Relaxed structures from a DFT study of Bi on Se's site in CdSe (P63mc)

They can include metastable forms and reference structures, such as a clean host or a free molecule. Learned potentials proposed many of the starting structures, and made any amorphous part.

A periodic cell (BiCd24Se23, charge -1), relaxed in r2SCAN+rVV10:
48
Lattice="8.6326 0 -7.0431 -4.3163 7.476 -7.0431 4.3163 7.476 7.0431" pbc="T T T"
Cd 4.333 5.021 -10.55
Cd 2.091 8.688 -10.516
Se 4.327 4.982 -7.905
Se 2.101 8.698 -7.855
Se 6.504 8.685 -7.839
Cd 4.301 9.954 -7.114
Cd 2.154 6.209 -7.031
Cd 6.492 6.197 -6.982
Cd -0.049 9.944 -6.99
Cd 8.639 9.977 -7.027
Cd 6.478 13.722 -6.985
Se 4.268 2.486 -4.422
Bi 8.646 2.498 -4.402
Se -2.133 6.204 -4.423
Se 2.207 6.221 -4.393
Se 0.067 9.954 -4.358
Se 4.325 9.956 -4.444
Se 8.629 10.007 -4.389
Se 6.441 13.655 -4.353
Se 6.47 6.262 -4.35
Cd 0.027 5 -3.581
Cd 4.347 4.951 -3.504
Cd 8.676 5.082 -3.453
Cd 2.214 8.711 -3.518
Cd 6.47 8.753 -3.53
Cd 4.289 12.415 -3.527
Cd -2.074 8.679 -3.448
Se -0.011 5.017 -0.958
Se 2.164 1.229 -0.944
Se 4.304 4.958 -0.858
Se 2.155 8.713 -0.874
Se 6.465 8.714 -0.881
Se 10.756 8.691 -0.942
Se -0.016 12.465 -0.87
Se 4.306 12.451 -0.878
Se 8.631 5.016 -0.804
Cd -0.018 2.499 -0.107
Cd 2.134 6.208 -0.01
Cd 6.45 6.224 0.019
Cd 4.31 9.961 -0.009
Cd 8.641 9.953 -0.013
Cd 2.146 13.721 -0.015
Se 2.193 6.292 2.622
Se 4.32 9.98 2.624
Se 6.455 6.206 2.656
Cd 4.287 4.973 3.525
Cd 6.463 8.705 3.476
Cd 2.156 8.76 3.481

A periodic cell (BiCd24Se23, charge +1, atomic moments summing to 1.4 μB), relaxed in r2SCAN+rVV10:
48
Lattice="8.6326 0 -7.0431 -4.3163 7.476 -7.0431 4.3163 7.476 7.0431" pbc="T T T"
Cd 4.322 4.978 -10.539
Cd 1.88 8.624 -10.404
Se 4.316 4.993 -7.91
Se 6.467 8.716 -7.948
Se 2.171 8.708 -7.829
Cd 2.154 6.188 -7.005
Cd 6.463 6.228 -7.03
Cd 4.338 10 -7.043
Cd 8.621 9.968 -7.046
Cd 6.49 13.726 -7.017
Bi 8.648 2.507 -4.42
Se 4.3 2.555 -4.436
Se -2.117 6.108 -4.424
Se 2.147 6.238 -4.371
Se 6.419 6.327 -4.401
Se 0.05 10.013 -4.385
Se 4.31 9.993 -4.41
Se 8.617 9.983 -4.406
Se 6.49 13.717 -4.379
Cd 0.046 4.925 -3.496
Cd 4.318 5.031 -3.499
Cd -1.908 8.526 -3.519
Cd 2.193 8.724 -3.502
Cd 6.458 8.79 -3.491
Cd 4.312 12.461 -3.526
Cd 8.537 5.164 -3.394
Se 2.282 1.177 -0.96
Se 4.301 4.988 -0.868
Se 2.141 8.716 -0.866
Se 6.468 8.72 -0.86
Se 10.762 8.707 -0.924
Se 4.336 12.441 -0.89
Se -0.012 12.462 -0.85
Se -0.009 4.955 -0.841
Se 8.622 5.034 -0.782
Cd 0.076 2.374 -0.318
Cd 4.326 2.521 0.025
Cd 2.147 6.229 0.004
Cd 6.431 6.243 0.03
Cd 4.305 9.961 -0.016
Cd 8.626 9.975 -0.04
Cd 2.177 13.662 -0.025
Se 2.127 6.215 2.649
Se 4.319 9.938 2.634
Se 6.465 6.211 2.66
Cd 6.487 8.708 3.44
Cd 2.137 8.718 3.463
Cd 4.29 5.027 3.562

A periodic cell (BiCd24Se23, charge +3), relaxed in r2SCAN+rVV10:
48
Lattice="8.6326 0 -7.0431 -4.3163 7.476 -7.0431 4.3163 7.476 7.0431" pbc="T T T"
Cd 1.74 8.424 -10.467
Cd 6.06 8.67 -10.491
Se 2.311 8.591 -7.962
Se 4.268 4.968 -7.862
Se 6.468 8.68 -7.934
Cd 6.412 6.202 -7.057
Cd 0.385 10.073 -7.139
Cd 2.098 6.141 -6.961
Cd 4.385 9.901 -6.97
Cd 8.56 9.989 -7.043
Cd 6.447 13.601 -7
Cd -2.213 6.181 -6.927
Se 0.006 10.042 -4.469
Se 4.338 2.587 -4.381
Se 6.437 6.302 -4.419
Se 8.46 9.935 -4.416
Se 4.145 9.984 -4.364
Se 6.501 13.581 -4.381
Se -2.22 6.217 -4.309
Se 2.128 6.173 -4.331
Cd 10.539 8.621 -3.609
Cd 2.194 1.345 -3.539
Cd -0.054 5.039 -3.462
Cd 6.29 8.773 -3.452
Cd 4.351 5.062 -3.447
Cd 2.125 8.606 -3.418
Cd 4.321 12.424 -3.419
Cd 8.652 12.358 -3.433
Cd 0.118 12.519 -3.446
Cd 8.559 5.499 -3.232
Cd -0.15 2.313 -1.236
Se 10.579 8.557 -0.943
Se -0.045 4.899 -0.764
Se 4.359 5.065 -0.832
Se 6.403 8.749 -0.813
Se 2.108 8.772 -0.807
Se 4.249 12.443 -0.783
Se -0.017 12.466 -0.849
Se 2.247 1.272 -0.692
Se 8.555 4.927 -0.747
Cd 2.138 6.273 -0.113
Cd 8.567 9.98 0.004
Cd 6.475 6.312 0.138
Cd 4.278 9.972 0.102
Bi 1.793 3.154 1.506
Se 2.164 6.085 2.592
Se 6.545 6.323 2.769
Se 4.195 9.926 2.836

A periodic cell (BiCd24Se23, atomic moments summing to 0.7 μB), relaxed in r2SCAN+rVV10:
48
Lattice="8.6326 0 -7.0431 -4.3163 7.476 -7.0431 4.3163 7.476 7.0431" pbc="T T T"
Cd 4.344 4.993 -10.557
Cd 6.532 8.539 -10.44
Cd 2.027 8.631 -10.343
Se 4.328 4.984 -7.917
Se 2.129 8.72 -7.753
Se 6.505 8.691 -7.822
Cd 4.344 9.988 -7.051
Cd 2.167 6.186 -7.007
Cd 6.484 6.189 -6.988
Cd -0.068 9.971 -6.977
Se -2.123 6.144 -4.459
Se 4.375 2.504 -4.433
Bi 8.647 2.478 -4.432
Se 2.184 6.225 -4.378
Se 6.412 6.306 -4.36
Se 4.293 9.991 -4.4
Se 8.632 9.988 -4.399
Se 6.488 13.708 -4.382
Se -0.049 9.954 -4.346
Cd 0.031 4.943 -3.584
Cd 4.321 4.974 -3.478
Cd 2.146 8.73 -3.533
Cd 6.459 8.789 -3.511
Cd 4.316 12.466 -3.533
Cd 8.545 5.099 -3.44
Se 2.201 1.231 -0.983
Se -0.013 5.024 -0.96
Se 10.794 8.713 -0.962
Se 2.164 8.723 -0.887
Se 6.488 8.718 -0.87
Se -0.008 12.47 -0.878
Se 4.328 12.467 -0.892
Se 4.304 4.972 -0.842
Se 8.641 5.024 -0.805
Cd 0.033 2.503 -0.172
Cd 2.16 13.724 -0.054
Cd 2.126 6.226 -0.021
Cd 6.454 6.228 0.021
Cd 10.81 6.271 0.014
Cd 0.027 9.986 0.007
Cd 4.323 9.974 -0.04
Cd 8.667 9.955 -0.044
Se 2.127 6.213 2.624
Se 4.339 9.93 2.6
Se 6.457 6.21 2.654
Cd 2.156 8.71 3.448
Cd 6.523 8.721 3.428
Cd 4.28 4.989 3.525

A periodic cell (BiCd24Se23, charge +2, atomic moments summing to 0.7 μB), relaxed in r2SCAN+rVV10 with forces of up to 0.10 eV/Å left:
48
Lattice="8.6326 0 -7.0431 -4.3163 7.476 -7.0431 4.3163 7.476 7.0431" pbc="T T T"
Cd 4.331 4.948 -10.506
Cd 1.75 8.486 -10.422
Cd 6.177 8.621 -10.444
Se 4.266 4.983 -7.883
Se 2.201 8.67 -7.89
Se 6.419 8.673 -7.866
Cd 8.55 9.978 -7.052
Cd 2.113 6.183 -6.971
Cd 6.39 6.196 -6.967
Cd 0.124 10.001 -7.037
Cd 4.326 9.965 -6.97
Cd 6.444 13.622 -7.046
Se 4.331 2.597 -4.407
Se -2.179 6.203 -4.353
Se 8.466 9.987 -4.417
Se -0.099 10.059 -4.355
Se 6.502 13.655 -4.405
Se 2.154 6.245 -4.337
Se 6.543 6.232 -4.347
Se 4.21 9.958 -4.348
Cd 2.219 1.265 -3.562
Cd 10.559 8.722 -3.569
Cd -0.001 5.044 -3.483
Cd 4.363 5.077 -3.473
Cd 6.361 8.715 -3.453
Cd 8.641 4.93 -3.434
Cd 2.107 8.696 -3.419
Cd 4.366 12.409 -3.426
Cd -0.116 2.365 -1.15
Se 2.224 1.198 -0.871
Se 10.601 8.619 -0.906
Se -0.017 12.458 -0.866
Se 8.583 4.94 -0.838
Se -0.049 4.965 -0.785
Se 4.326 4.999 -0.85
Se 6.383 8.73 -0.813
Se 2.102 8.758 -0.803
Se 4.279 12.434 -0.791
Cd 6.469 6.247 0.033
Cd 2.178 6.261 -0.025
Cd 8.537 9.987 -0.005
Cd 4.263 9.966 0.124
Cd 2.115 13.662 0.058
Bi 1.513 3.229 1.705
Se 2.234 6.246 2.645
Se 6.606 6.263 2.664
Se 4.246 9.949 2.826
Cd 4.458 5.109 3.564

A periodic cell (BiCd24Se23, charge +2, atomic moments summing to 2.1 μB), relaxed in r2SCAN+rVV10:
48
Lattice="8.6326 0 -7.0431 -4.3163 7.476 -7.0431 4.3163 7.476 7.0431" pbc="T T T"
Cd 4.319 4.956 -10.518
Cd 1.82 8.526 -10.429
Se 4.301 4.977 -7.899
Se 2.153 8.693 -7.868
Se 6.478 8.729 -7.867
Cd 2.147 6.185 -7.005
Cd 6.438 6.216 -7.046
Cd 4.304 9.96 -7.032
Cd 8.653 9.976 -7
Cd 6.484 13.684 -7.043
Se 4.289 2.531 -4.423
Bi 8.636 2.481 -4.428
Se -2.175 6.191 -4.418
Se 2.157 6.245 -4.377
Se 6.43 6.252 -4.412
Se 0.052 10.015 -4.408
Se 4.314 9.979 -4.411
Se 8.618 9.959 -4.373
Se 6.486 13.655 -4.409
Cd 0.016 4.972 -3.56
Cd 4.295 5.001 -3.483
Cd 2.193 8.725 -3.502
Cd 6.449 8.751 -3.502
Cd 4.306 12.438 -3.5
Cd 0.042 12.478 -3.462
Cd 8.649 5.405 -3.392
Cd -1.795 8.53 -3.38
Se 2.208 1.211 -0.887
Se -0.008 5.04 -0.893
Se 4.32 4.979 -0.865
Se 2.146 8.736 -0.873
Se 6.455 8.703 -0.874
Se 10.732 8.687 -0.898
Se 4.325 12.442 -0.872
Se 8.618 4.98 -0.838
Se -0.005 12.448 -0.847
Cd -0.006 2.487 -0.462
Cd 4.32 2.512 -0.001
Cd 6.447 6.236 0.026
Cd 2.179 6.25 -0.046
Cd 4.311 9.955 -0.004
Cd 8.59 9.964 -0.027
Cd 2.169 13.665 -0.025
Se 2.231 6.228 2.606
Se 4.321 9.96 2.647
Se 6.494 6.225 2.656
Cd 2.153 8.726 3.479
Cd 6.469 8.707 3.494

A periodic cell (BiCd24Se23, charge +5), relaxed in r2SCAN+rVV10:
48
Lattice="8.6326 0 -7.0431 -4.3163 7.476 -7.0431 4.3163 7.476 7.0431" pbc="T T T"
Cd 1.667 8.414 -10.475
Cd 4.287 4.974 -10.374
Se 2.473 8.481 -8.023
Se 4.337 4.897 -7.787
Se 6.563 8.58 -7.787
Cd 0.467 9.671 -7.112
Cd 4.451 9.936 -7.08
Cd 2.191 6.078 -6.889
Cd 8.505 10.101 -6.907
Cd 6.348 13.601 -6.946
Cd 6.402 6.123 -6.812
Se 4.264 10.025 -4.471
Se -0.055 10.06 -4.471
Se 4.299 2.558 -4.429
Se -2.254 6.183 -4.361
Se 6.476 13.585 -4.359
Se 2.078 6.248 -4.257
Se 8.424 10.008 -4.317
Se 6.282 6.224 -4.209
Cd -0.082 4.962 -3.592
Cd 10.519 8.708 -3.644
Cd 2.23 8.757 -3.563
Cd 4.152 4.932 -3.353
Cd 6.286 8.754 -3.425
Cd 4.335 12.398 -3.392
Cd 0.002 12.548 -3.371
Cd 8.554 5.618 -3.223
Cd -1.594 8.367 -3.23
Cd -0.219 2.261 -1.316
Se 10.528 8.513 -0.99
Se 2.077 9.11 -0.955
Se 2.241 1.287 -0.813
Se -0.005 4.915 -0.781
Se 8.469 4.941 -0.77
Se 6.302 8.615 -0.787
Se -0.091 12.534 -0.804
Se 4.299 12.513 -0.766
Se 4.059 4.852 -0.619
Cd 1.97 6.722 -0.207
Cd 8.483 9.877 -0.049
Cd 4.316 10.047 0.099
Cd 2.102 13.657 0.054
Cd 6.382 6.212 0.23
Bi 2.063 3.663 0.875
Se 2.116 6.147 2.501
Se 6.486 6.202 2.819
Se 4.218 9.874 2.813
Cd 6.528 8.721 3.443

A periodic cell (BiCd24Se23, charge +4, atomic moments summing to 0.6 μB), relaxed in r2SCAN+rVV10:
48
Lattice="8.6326 0 -7.0431 -4.3163 7.476 -7.0431 4.3163 7.476 7.0431" pbc="T T T"
Cd 4.303 4.963 -10.4
Cd 1.684 8.421 -10.443
Se 2.269 8.558 -7.937
Se 4.317 4.973 -7.807
Se 6.485 8.668 -7.847
Cd 0.282 9.979 -7.203
Cd 4.328 9.928 -7.075
Cd -2.167 6.191 -6.972
Cd 6.456 6.181 -6.966
Cd 8.541 10.036 -6.97
Cd 6.451 13.601 -6.97
Cd 2.135 6.111 -6.904
Se -0.061 10.069 -4.479
Se 4.315 2.587 -4.393
Se 6.404 6.317 -4.359
Se 4.207 10.013 -4.449
Se 8.452 10.015 -4.367
Se 6.491 13.603 -4.366
Se -2.19 6.146 -4.339
Se 2.118 6.209 -4.276
Cd 10.497 8.636 -3.66
Cd 2.204 1.286 -3.579
Cd -0.016 4.939 -3.51
Cd 2.203 8.697 -3.495
Cd 4.326 5.037 -3.422
Cd 6.299 8.804 -3.443
Cd 4.32 12.418 -3.426
Cd 0.057 12.552 -3.399
Cd -1.686 8.41 -3.287
Cd 8.554 5.56 -3.227
Cd -0.248 2.257 -1.313
Se 10.501 8.512 -0.997
Se 2.072 8.87 -0.877
Se 4.34 5.018 -0.802
Se 8.566 4.952 -0.762
Se 6.375 8.725 -0.809
Se -0.009 12.493 -0.819
Se 4.291 12.457 -0.793
Se 2.175 1.293 -0.738
Se 0.013 4.854 -0.725
Cd 2.188 6.402 -0.208
Cd 8.535 9.966 -0.004
Cd 6.463 6.288 0.136
Cd 4.27 9.985 0.074
Bi 1.671 3.347 1.32
Se 2.145 6.078 2.522
Se 6.512 6.26 2.763
Se 4.195 9.861 2.805

A periodic cell (BiCd24Se23, charge +3), relaxed in r2SCAN+rVV10:
48
Lattice="8.6326 0 -7.0431 -4.3163 7.476 -7.0431 4.3163 7.476 7.0431" pbc="T T T"
Bi 4.162 7.974 -12.638
Se 4.319 4.933 -7.914
Se 2.125 8.708 -7.935
Se 6.437 8.779 -7.869
Cd 6.343 13.372 -7.167
Cd 6.379 6.274 -7.063
Cd 2.228 6.246 -7.038
Cd 4.238 9.915 -7.005
Cd 8.664 9.894 -6.973
Cd 4.317 2.5 -6.934
Se -2.249 6.23 -4.464
Se 6.53 13.67 -4.477
Se 6.364 6.308 -4.436
Se 2.265 6.364 -4.417
Se 0.01 9.961 -4.419
Se 4.355 10.091 -4.396
Se 4.436 2.496 -4.316
Se 8.66 9.841 -4.335
Cd 0.109 5.223 -3.592
Cd 2.286 1.256 -3.491
Cd 6.679 1.408 -3.463
Cd 4.3 4.98 -3.466
Cd 8.591 5.538 -3.467
Cd 2.224 8.833 -3.476
Cd 8.619 12.295 -3.471
Cd 0.043 12.405 -3.48
Cd -1.936 8.62 -3.37
Cd 6.412 8.767 -3.438
Cd 4.223 12.512 -3.436
Cd -0.021 2.676 -1.207
Se 8.453 4.889 -0.969
Se 4.316 4.991 -0.851
Se -0.024 5.21 -0.937
Se 0.009 12.362 -0.863
Se 2.138 1.233 -0.77
Se 6.503 8.742 -0.804
Se 2.207 8.762 -0.839
Se 4.428 12.408 -0.834
Se 10.798 8.625 -0.732
Cd 2.231 13.563 -0.141
Cd 4.328 2.528 -0.007
Cd 2.211 6.273 -0.024
Cd 6.427 6.268 0.045
Cd 4.349 9.933 0.109
Se 2.244 6.202 2.629
Se 6.453 6.273 2.681
Se 4.38 10.073 2.827
Cd 2.221 8.673 3.509

A periodic cell (BiCd48Se47, charge -1), relaxed in r2SCAN+rVV10:
96
Lattice="0 0 14.0861 12.9489 7.476 0 0 14.9521 0" pbc="T T T"
Cd 2.118 6.219 0.024
Cd 6.462 6.227 0.027
Cd 10.781 6.274 0.021
Cd 8.661 9.943 0.021
Cd 4.314 9.971 -0.001
Cd 6.487 13.703 0.029
Cd 10.833 13.697 0.019
Cd 2.167 13.75 0.021
Cd 4.282 17.418 0.024
Cd 12.947 17.461 0.029
Bi 0.008 2.501 2.615
Se 4.32 9.969 2.639
Se 8.634 17.455 2.636
Se 6.441 6.214 2.667
Se 2.173 6.324 2.658
Se 8.551 9.942 2.656
Se 0.002 10.014 2.668
Se 2.233 13.648 2.656
Se 6.512 13.694 2.668
Se 10.774 13.807 2.654
Se 4.402 17.416 2.658
Se 10.726 21.137 2.656
Cd 4.26 4.955 3.488
Cd 8.584 4.964 3.543
Cd 6.425 8.693 3.544
Cd 2.16 8.789 3.543
Cd 4.379 12.428 3.543
Cd 8.693 12.433 3.486
Cd 0.002 12.533 3.487
Cd 6.533 16.175 3.543
Cd 10.789 16.273 3.545
Cd 10.722 8.692 3.562
Cd 12.942 12.561 3.564
Cd 2.238 16.15 3.561
Se 4.313 4.985 6.146
Se 0.002 12.466 6.145
Se 8.635 12.461 6.145
Se 0.001 5.048 6.233
Se 8.616 4.979 6.187
Se 2.158 8.745 6.187
Se 6.459 8.715 6.188
Se 10.744 8.699 6.232
Se 4.333 12.453 6.186
Se 2.209 16.17 6.231
Se 6.492 16.192 6.187
Se 10.79 16.222 6.188
Cd 0.005 2.498 6.94
Cd 4.342 2.508 7.058
Cd 2.185 6.25 7.061
Cd 6.457 6.223 7.058
Cd 0.001 9.991 7.058
Cd 4.317 9.971 7.074
Cd 8.609 9.985 7.059
Cd 2.16 13.679 7.06
Cd 6.491 13.7 7.056
Cd 10.764 13.725 7.058
Cd 8.632 17.448 7.078
Cd 10.792 21.157 7.054
Se 0.001 2.497 9.62
Se 4.349 2.515 9.698
Se 6.469 6.229 9.706
Se 2.192 6.252 9.7
Se 4.315 9.971 9.72
Se 8.597 9.992 9.698
Se 2.157 13.668 9.699
Se 6.478 13.706 9.704
Se 10.755 13.728 9.698
Se 8.63 17.448 9.722
Se 12.948 17.451 9.705
Se 10.793 21.145 9.695
Cd 10.781 8.719 10.463
Cd 12.947 12.477 10.472
Cd 2.168 16.194 10.47
Cd 4.319 4.988 10.62
Cd 8.624 4.991 10.596
Cd 2.151 8.733 10.598
Cd 6.469 8.715 10.596
Cd -0.001 12.457 10.618
Cd 4.326 12.463 10.597
Cd 8.627 12.466 10.619
Cd 6.476 16.191 10.598
Cd 10.795 16.208 10.597
Se 0 5.022 13.104
Se 10.753 8.705 13.097
Se 2.189 16.182 13.102
Se 8.625 4.992 13.234
Se 2.149 8.728 13.235
Se 6.473 8.717 13.233
Se 4.324 12.467 13.234
Se 6.471 16.193 13.235
Se 10.796 16.206 13.234
Se 4.3 4.977 13.256
Se -0.001 12.482 13.255
Se 8.649 12.455 13.255
Cd 12.941 9.965 13.947
Cd 8.63 17.447 14.083

A periodic cell (BiCd48Se47, charge +1, atomic moments summing to 1.4 μB), relaxed in r2SCAN+rVV10:
96
Lattice="0 0 14.0861 12.9489 7.476 0 0 14.9521 0" pbc="T T T"
Cd 2.142 6.213 0.007
Cd 6.487 6.219 0.008
Cd 0.019 9.971 0.011
Bi 0 2.503 2.589
Se 4.369 2.541 2.605
Se 10.815 6.279 2.625
Se 4.304 9.945 2.622
Se 8.597 10.015 2.619
Se 2.166 13.638 2.596
Se 6.459 13.728 2.634
Se 10.758 13.743 2.637
Se 8.658 17.473 2.622
Se 2.101 6.197 2.662
Se 6.473 6.235 2.651
Se 0.005 9.978 2.653
Cd 4.298 5.03 3.541
Cd 8.646 5.005 3.504
Cd 2.152 8.711 3.519
Cd 6.455 8.723 3.52
Cd 4.351 12.415 3.518
Cd 8.612 12.5 3.538
Cd 6.526 16.215 3.509
Cd 10.793 16.237 3.543
Cd 12.933 19.936 3.54
Cd 2.486 16.008 3.586
Cd 10.524 8.651 3.716
Cd 12.858 12.651 3.753
Se 8.636 4.999 6.145
Se 6.49 16.207 6.144
Se 2.158 1.261 6.168
Se 4.327 5.009 6.17
Se 2.168 8.743 6.159
Se 6.48 8.733 6.16
Se 4.332 12.47 6.15
Se 8.642 12.473 6.172
Se 10.791 16.222 6.179
Se 12.946 19.937 6.166
Se 0.001 5.056 6.336
Se 10.768 8.721 6.293
Cd 4.346 2.513 7.007
Cd 4.326 9.98 7.042
Cd 2.163 13.694 7.012
Cd 6.483 13.72 7.038
Cd 8.631 17.471 7.049
Cd 0.001 2.525 7.051
Cd 6.493 6.246 7.051
Cd 2.22 6.287 7.099
Cd 0.012 9.969 7.06
Cd 8.589 10.004 7.092
Cd 10.739 13.761 7.115
Cd 10.789 21.14 7.078
Se 4.362 2.52 9.643
Se 2.17 13.663 9.643
Se 0.026 2.484 9.688
Se 2.18 6.238 9.727
Se 6.488 6.23 9.689
Se 0.018 9.96 9.697
Se 4.326 9.953 9.683
Se 8.625 9.989 9.719
Se 6.484 13.713 9.676
Se 10.786 13.713 9.741
Se 8.649 17.45 9.687
Se 10.8 21.154 9.706
Cd 2.223 16.168 10.423
Cd 0.012 4.987 10.545
Cd 10.791 8.71 10.491
Cd 4.337 12.447 10.534
Cd 6.488 16.201 10.548
Cd 4.335 4.989 10.581
Cd 2.171 8.729 10.593
Cd 6.476 8.713 10.571
Cd 0.017 12.448 10.571
Cd 8.622 12.477 10.598
Cd 10.801 16.216 10.577
Cd 8.63 19.932 10.582
Se 10.795 8.709 13.141
Se 2.308 16.115 13.062
Se 0.017 4.939 13.192
Se 4.318 4.994 13.223
Se 2.165 8.705 13.235
Se 6.505 8.702 13.213
Se 4.355 12.421 13.179
Se 0.007 12.456 13.213
Se 8.646 12.464 13.237
Se 6.515 16.188 13.19
Se 10.83 16.18 13.219
Se 8.639 19.922 13.223
Cd 0.128 2.362 13.818
Cd 10.792 6.241 14.045
Cd 8.664 9.962 14.045
Cd 2.198 13.668 14.022
Cd 4.363 17.447 14.034
Cd 4.342 9.94 14.06
Cd 6.475 13.705 14.075
Cd 10.829 13.683 14.064
Cd 8.672 17.423 14.062

A periodic cell (BiCd48Se47, charge +3), relaxed in r2SCAN+rVV10:
96
Lattice="0 0 14.0861 12.9489 7.476 0 0 14.9521 0" pbc="T T T"
Cd 2.143 13.673 0.049
Bi 1.852 3.223 1.471
Se 4.369 2.568 2.501
Se 2.181 6.141 2.582
Se 6.554 6.307 2.572
Se 4.277 9.958 2.582
Se 8.655 10.016 2.581
Se 6.435 13.623 2.591
Se 10.766 13.691 2.585
Se 8.529 17.412 2.575
Se 12.917 17.384 2.608
Se 10.856 21.099 2.584
Se 2.139 13.742 2.671
Cd 4.48 5.062 3.534
Cd 2.148 8.745 3.506
Cd 6.458 8.794 3.466
Cd 0.062 12.372 3.537
Cd 4.269 12.428 3.529
Cd 8.616 12.486 3.549
Cd 10.703 16.213 3.466
Cd 8.643 19.897 3.451
Cd 1.822 1.244 3.596
Cd 6.505 16.036 3.553
Cd 10.369 8.433 3.659
Cd 12.906 12.925 3.788
Se 4.335 4.981 6.139
Se 2.162 8.677 6.123
Se 6.481 8.714 6.095
Se 10.803 16.173 6.1
Se 8.633 19.916 6.082
Se 10.821 8.701 6.195
Se 0.034 12.43 6.159
Se 4.303 12.432 6.15
Se 8.654 12.455 6.157
Se 2.15 16.182 6.186
Se 6.466 16.17 6.15
Se 0.002 4.941 6.299
Cd 6.511 6.234 6.987
Cd 0.008 9.931 6.997
Cd 4.325 9.935 6.992
Cd 8.612 9.958 6.986
Cd 6.467 13.657 6.998
Cd 8.656 17.433 6.966
Cd 4.334 17.451 7
Cd 10.795 21.103 6.982
Cd 0.03 2.429 7.137
Cd 2.204 6.225 7.059
Cd 2.171 13.67 7.061
Cd 10.762 13.734 7.074
Se 6.523 6.266 9.621
Se 0.003 9.964 9.631
Se 4.298 9.97 9.628
Se 8.588 10.003 9.613
Se 6.459 13.668 9.628
Se 8.642 17.444 9.6
Se 10.801 21.096 9.612
Se 4.353 2.531 9.655
Se 2.191 6.23 9.687
Se 2.161 13.737 9.707
Se 10.774 13.734 9.699
Se 12.898 9.951 9.844
Cd 10.597 8.59 10.432
Cd 6.511 16.16 10.412
Cd 4.391 5.034 10.492
Cd 0.001 5.088 10.515
Cd 2.151 8.741 10.502
Cd 6.449 8.745 10.504
Cd 0.018 12.435 10.517
Cd 4.313 12.44 10.519
Cd 8.618 12.471 10.52
Cd 2.246 16.218 10.482
Cd 10.787 16.244 10.52
Cd 8.625 19.91 10.51
Cd 12.839 9.84 12.804
Se 4.365 5.052 13.139
Se 10.644 8.584 13.108
Se 2.163 8.775 13.146
Se 6.468 8.757 13.145
Se 6.635 16.066 13.057
Se 0.012 4.956 13.231
Se 0.035 12.465 13.158
Se 4.273 12.481 13.163
Se 8.641 12.454 13.159
Se 10.854 16.186 13.161
Se 8.614 19.885 13.152
Se 2.265 16.25 13.347
Cd 2.202 6.321 13.943
Cd 4.734 17.542 13.891
Cd 6.533 6.287 14.02
Cd 4.326 9.996 14.027
Cd 8.607 9.993 14.019
Cd 6.454 13.625 14.039
Cd 10.766 13.712 14.013
Cd 8.697 17.403 14.023
Cd 10.789 21.059 14.022
Cd 0.017 9.992 14.059

A periodic cell (BiCd48Se47, atomic moments summing to 0.7 μB), relaxed in r2SCAN+rVV10:
96
Lattice="0 0 14.0861 12.9489 7.476 0 0 14.9521 0" pbc="T T T"
Cd 2.137 6.236 0.019
Cd 6.463 6.224 0.019
Cd 8.676 9.949 0.008
Cd 0.001 9.969 0.017
Cd 6.475 13.706 0.013
Cd 4.309 17.431 0.016
Bi -0.001 2.501 2.602
Se 4.356 9.933 2.635
Se 2.196 13.536 2.604
Se 10.705 13.827 2.629
Se 8.569 17.459 2.635
Se 10.741 21.14 2.644
Se 4.237 2.459 2.662
Se 6.428 6.21 2.66
Se 2.123 6.268 2.658
Se 8.691 9.94 2.664
Se 6.473 13.7 2.655
Se 12.938 17.43 2.657
Cd 4.25 4.97 3.513
Cd 8.578 4.971 3.539
Cd 6.511 8.703 3.512
Cd 2.176 8.751 3.524
Cd 8.642 12.447 3.505
Cd 6.433 16.196 3.514
Cd 12.914 19.924 3.505
Cd 4.378 12.391 3.552
Cd 12.835 12.607 3.559
Cd 2.222 15.936 3.597
Cd 10.739 16.287 3.552
Cd 10.724 8.585 3.744
Se 4.316 4.997 6.157
Se 8.617 4.987 6.181
Se 2.162 8.748 6.168
Se 6.468 8.722 6.16
Se 4.324 12.463 6.186
Se 8.628 12.467 6.154
Se 12.94 12.532 6.214
Se 2.167 16.184 6.218
Se 6.478 16.197 6.158
Se 10.779 16.229 6.189
Se 12.944 19.94 6.151
Se 10.744 8.699 6.344
Cd 4.339 2.512 7.031
Cd 12.944 10.015 6.995
Cd 6.465 6.239 7.063
Cd 2.181 6.262 7.054
Cd 0.004 9.979 7.053
Cd 4.322 9.968 7.058
Cd 8.571 10.006 7.091
Cd 2.15 13.678 7.066
Cd 6.483 13.715 7.055
Cd 10.758 13.735 7.066
Cd 8.615 17.454 7.071
Cd 10.789 21.12 7.1
Se 0.009 2.511 9.656
Se 4.347 2.517 9.67
Se 6.466 6.233 9.708
Se 2.188 6.252 9.691
Se 0.005 9.967 9.697
Se 4.324 9.96 9.703
Se 8.61 9.987 9.726
Se 2.154 13.666 9.698
Se 6.478 13.716 9.699
Se 10.755 13.728 9.702
Se 8.621 17.451 9.713
Se 10.79 21.157 9.733
Cd 2.182 16.191 10.447
Cd 0 5.021 10.486
Cd 10.794 8.728 10.505
Cd 4.314 4.986 10.604
Cd 8.615 4.987 10.595
Cd 2.159 8.732 10.589
Cd 6.471 8.715 10.602
Cd 4.333 12.452 10.566
Cd 8.62 12.472 10.612
Cd 6.468 16.199 10.594
Cd 10.789 16.217 10.575
Cd 12.947 19.92 10.608
Se 0.003 5.043 13.123
Se 2.238 16.159 13.085
Se 4.302 4.979 13.245
Se 8.63 5.001 13.234
Se 2.163 8.734 13.228
Se 6.496 8.719 13.243
Se 10.818 8.741 13.154
Se 4.333 12.455 13.206
Se 8.635 12.454 13.25
Se 6.481 16.201 13.235
Se 10.794 16.211 13.214
Se 12.936 19.941 13.244
Cd 0.104 2.513 13.891
Cd 2.167 13.715 14.045
Cd 10.785 6.28 14.078
Cd 4.328 9.971 14.079
Cd 10.808 13.709 14.077
Cd 8.643 17.454 14.08
